Calculated properties

* GaBeCuSe3 (#8): r²SCAN formation energy -0.7 eV per atom
* Pd6AuTe (Fm-3m): r²SCAN volume 16 Å³ per atom
* SnMgTl2Te4 (#121): perturbation theory (r2SCAN) electronic permittivity, as AMSET was given it 10.5
* ordered Ga0.5Al0.5Te (#187): DD-r2SCANH with spin-orbit coupling theoretical band gap 1.6 eV
* Ho3GaO6 (R-3), temperature: 300: Boltzmann equation in PET-OMat, on a structure that the potential relaxed and DFT didn't mean lattice thermal conductivity at 300 K by the Boltzmann equation in a learned potential 6.86 W/(m K), lattice thermal conductivity in its best direction at 300 K by the Boltzmann equation in a learned potential 7.14 W/(m K), lattice thermal conductivity in its worst direction at 300 K by the Boltzmann equation in a learned potential 6.29 W/(m K), ratio of the best direction's lattice thermal conductivity to the worst's at 300 K by the Boltzmann equation in a learned potential 1.14, mean lattice thermal conductivity with one isotope of each element at 300 K by the Boltzmann equation in a learned potential 6.86 W/(m K), mean width of the phonons, as a share of their frequency, at 300 K by the Boltzmann equation in a learned potential 2.49 %
* Ni12Mn3Ta (#229), double counting: fixed, bands: r2scan, kelvin: 600: r2SCAN+DMFT at 600 K with a fixed double counting, paramagnetic, with an assumed rate for phonons resistivity at 600 K by DMFT 105 μΩ cm
* GaMgAgTe3 (#9): r²SCAN volume 32 Å³ per atom
* Hg2CdTe3 (Cc): r2SCAN+rVV10 (remark: without scattering by electrons) lattice thermal conductivity along a at 300 K by the Boltzmann equation in r2SCAN 0.54 W/(m K), lattice thermal conductivity along b at 300 K by the Boltzmann equation in r2SCAN 0.47 W/(m K), lattice thermal conductivity along c at 300 K by the Boltzmann equation in r2SCAN 0.56 W/(m K), mean lattice thermal conductivity with one isotope of each element at 300 K by the Boltzmann equation in r2SCAN 0.53 W/(m K), lattice thermal conductivity in its best direction at 300 K by the Boltzmann equation in r2SCAN 0.57 W/(m K)
* (221)-oriented L12 Al3Ti surface (#221): r²SCAN work function 4.2 eV
* hexagonal GaTe (P63/mmc): Boltzmann equation in r2SCAN+rVV10 share of the lattice thermal conductivity that is tunnelling between modes at 300 K by the Boltzmann equation in r2SCAN 0.29 %, ratio of the best direction's lattice thermal conductivity to the worst's at 300 K by the Boltzmann equation in r2SCAN 10.00, lattice thermal conductivity in its worst direction at 300 K by the Boltzmann equation in r2SCAN 1.80 W/(m K), mean width of the phonons, as a share of their frequency, at 300 K by the Boltzmann equation in r2SCAN 0.63 %, mean lattice thermal conductivity at 300 K by the Boltzmann equation in r2SCAN 12.57 W/(m K) [experimental value: GaTe (C2/m): thermal conductivity = 8 W/(m K) (single crystal, 300 K, laser flash)]
* GaYBa2Te5 (#36): DD-r2SCANH with spin-orbit coupling theoretical band gap 1.1 eV [experimental value: band gap = 1.08 eV (powder, diffuse reflectance)]
* BaY2O4 (Pnma): HSE06 with independent particles Abbe number on HSE06's bands 44.3, electronic permittivity by independent particles on HSE06's bands 3.64, absorption coefficient at 193 nm on HSE06's bands 9.11 per μm
* GaCd2CuTe4 (#121): r2SCAN+rVV10 static dielectric constant 12
* (21-30)-oriented Al3RuSc2 surface (#194): r²SCAN surface energy 1.6 J/m²
* InBi3Se6 (#11): r2SCAN+rVV10 net magnetic moment 0.0 μB per atom
* Mn8Co (I4/mmm), (301) surface: r²SCAN work function 4.4 eV